DFT (PBEsol) gives YNiS3 [Pnma] a volume per atom of 16.8 Å3/atom.

DFT (PBEsol) predicts that MgAg2GeTe4 [C2] has a volume per atom of 31.0 Å3/atom.

r2SCAN meta-GGA gives CoAuSn6 [R-3] a volume per atom of 24.0 Å3/atom.

rVV10 predicts that C4H8N10S8 [P-1] has a volume per atom of 13.6 Å3/atom.

r2SCAN meta-GGA predicts that plutonium monoantimonide [P4/mmm] (remark: doubtful: it relaxed to a cell whose proportions differ from the given one's by over 8%) has a volume per atom of 27.1 Å3/atom. In the lab, PuSb (Fm-3m) shows a volume of 30.15 Å³/atom (diffraction).

PET-OMat-S (machine-learned potential) gives hexagonal WO3 [P6/mmm] (-1% biaxial strain in the (11-20) plane) a volume per atom of 15.4 Å3/atom. Experimentally, unstrained WO3 (P6/mmm) has a volume of 14.99 Å³/atom (diffraction).

DFT (PBEsol) gives strontium carbide [C2/m] a volume per atom of 18.8 Å3/atom. Experiment gives SrC2 (I4/mmm) a volume of 19.09 Å³/atom (diffraction).

rev-vdW-DF2 gives Ca2Li2STeF2 [P4mm] a volume per atom of 17.6 Å3/atom.

DFT (PBEsol) predicts that Sc2HfZr2Co2 [P1] (+2% uniaxial strain along [100]) has a volume per atom of 18.9 Å3/atom.

PET-MAD-S 1.6 (machine-learned potential) predicts that Zr2Pt3 [Cmcm] has a volume per atom of 18.1 Å3/atom.

HSE12s gives BaCuGa2 [Cmcm] a volume per atom of 23.5 Å3/atom.

DFT (PBEsol) predicts that Sr2HfSe4 [P21/m] has a volume per atom of 29.4 Å3/atom.

DFT (PBEsol) predicts that CsGeBiI6 [P-31c] has a volume per atom of 49.1 Å3/atom.

rVV10 gives C6Br6 [P21/c] a volume per atom of 20.6 Å3/atom.

SCAN predicts that KSnAs [P63mc] (-1% biaxial strain in the (10-10) plane) has a volume per atom of 31.0 Å3/atom. When unstrained KSnAs (P63mc) is measured, the volume is 31.13 Å³/atom (diffraction).

HSE06 hybrid DFT gives In3AlGa2P3Sb3 [P31c] a volume per atom of 27.2 Å3/atom.